Computed values

Calculations on bct In (+1.2% biaxial strain in the (001) plane) with PBE+D3(BJ) yield a volume of 26.6 Å3/atom. Experiment gives unstrained In (I4/mmm) a volume of 25.49 Å³/atom (diffraction). With DFT-PBEsol, we obtain for YAgS2 (R-3m) a volume of 20.3 Å3/atom. Calculations on ordered Sn0.25Si1.25Ge0.5C (P3m1) with DFT-PBE yield a volume of 14.6 Å3/atom. Calculations on TlInS2-III with DFT (LDA) yield a volume of 22.8 Å3/atom. As measured, it has a volume of 23.43 Å³/atom (diffraction).